Simulation summary

Calculations on RuNi2Cu in P-6m2 (-2.25% uniaxial strain along [1-100], other dimensions held) with r2SCAN yield a resistivity ρ at 300 K of 8.9 micro-ohm cm.
With LDA, we obtain for Zn4SeTe3 in I-42m a ΔEf of -0.45 eV atom⁻¹.
With PET-MAD-S 1.6 (machine-learned potential), we obtain for MgCd2SeTe2 in Cm (at 4 GPa) a cell volume per atom of 29.8 A^3/atom.
Calculations on Mg3GeTe4 in I-42m with DD-r2SCANH yield a calculated bandgap of 1.91 eV.
Calculations on LaScAl2 in P4/mmm with HSE06 yield a cell volume per atom of 23.1 A^3/atom.
Calculations on wurtzite zinc monoxide (-1.2% biaxial strain in the (10-10) plane) with MACE-MPA-0 (machine-learned potential) (remark: without LO-TO splitting) yield a top zone-centre optical mode of 510 1/cm. Experiment gives ZnO (P63mc) a highest zone-centre phonon of 552 cm⁻¹ (the silent B1 mode, at 10 K, by inelastic neutron scattering, on a single crystal).
With EAM (force field), we obtain for CoPdNi2 in R3m a C44 of 44.12 GPa, a ν (Hill average) of 0.342, a longitudinal sound velocity vl (polycrystalline) of 4.792 km s⁻¹, a polycrystalline transverse sound velocity of 2.348 km s⁻¹ and a Debye temperature from elastic constants of 341.4 K.
With PBEsol+DMFT, we obtain for Li2CrO2 in P-3m1 (remark: not the ground state) a largest local d moment surviving at long times in the paramagnet of 2.926 Bohr magnetons and a maximum short-time (τ = 0) d-shell moment of 3.065 Bohr magnetons.
Calculations on SbRh3 in Pm-3m (+1.2% biaxial strain in the (001) plane) with PBEsol (remark: without LO-TO splitting) yield a top zone-centre optical mode of 233 1/cm.
Calculations on LuSbO4 in C2/m with r2SCAN yield a min. optical phonon freq. at Γ (imag. as negative) of 80.92 1/cm, an average high-frequency dielectric constant of 3.491 and a polarization-averaged long-wavelength refractive index of 1.869.
With PBEsol, we obtain for Hf2MoPt in P4/mmm a directionally averaged resistivity–mean free path product of 11.53 10⁻¹⁶ Ω m², a bulk resistivity × MFP, basal plane of 10.03 10⁻¹⁶ Ω m², a bulk resistivity × MFP, c direction of 16.45 10⁻¹⁶ Ω m², a ν (Hill average) of 0.332, a longitudinal sound velocity vl (polycrystalline) of 4.313 km s⁻¹ and a polycrystalline transverse sound velocity of 2.163 km s⁻¹.
Calculations on Al5As3Bi2 in R3m (on the lattice of Al5As3Sb2) with PBEsol (remark: without LO-TO splitting) yield a top zone-centre optical mode of 365 1/cm.
With PBEsol, we obtain for Pb2Ge2PAs3 in C2 a mean distance d_avg of the 4 nearest atoms from the Pb site of 2.985 Å.
With r2SCAN, we obtain for AuSbAs in P3m1 a min. optical phonon freq. at Γ (imag. as negative) of 85.04 1/cm.
With r2SCAN, we obtain for Fr2ZnCdI6 in P-3m1 a density ρ of 5.355 g cm⁻³, a ⟨dNN⟩ of 3.154 Å, a unit-cell edge length a of 8.347 Å, a lattice parameter c of 7.120 Å and a mean distance d_avg of the 6 nearest atoms from the Cd site of 2.987 Å.
Calculations on TlSe-type In0.5Ga0.5Te (at 1 GPa) with r2SCAN+rVV10 yield a cell volume per atom of 28.8 A^3/atom.
Calculations on RbAgPo in P4/nmm with PBEsol+D3(BJ)-ATM+SOC (remark: without LO-TO splitting) yield a top zone-centre optical mode of 108 1/cm.
With r2SCAN, we obtain for Ga7As4Sb3 in R3m (at 8 GPa) a min. optical phonon freq. at Γ (imag. as negative) of 29.79 1/cm.
Calculations on Cd4SSeTe2 in R3m (+0.5% biaxial strain in the (0001) plane) with PBEsol (remark: without LO-TO splitting) yield a top zone-centre optical mode of 263 1/cm.
With HSE06, we obtain for MgZnSi2Sb3P in P1 a calculated bandgap of 1.26 eV.
With PBEsol+DMFT, we obtain for Hf2ZrTa3Mn6 in Cmmm a largest local d moment surviving at long times in the paramagnet of 0.314 Bohr magnetons, a maximum short-time (τ = 0) d-shell moment of 1.862 Bohr magnetons and a quasiparticle mass enhancement of 1.353.
Calculations on cinnabar (mercury(II) sulfide) (+0.75% uniaxial strain along [0001]) with SCAN+rVV10 yield a cell volume per atom of 24.6 A^3/atom. In the lab, unstrained HgS (P3221) shows a volume of 23.55 Å³/atom (diffraction).
Calculations on LuIr in P63/mmc (+2.4% uniaxial strain along [0001]) with r2SCAN+D3(BJ)+SOC yield a calculated bandgap of 0.00 eV.
With rVV10, we obtain for WTi3SSe7 in P3m1 a C33 of 41.19 GPa, a C44 of 5.59 GPa and a ν (Hill average) of 0.308.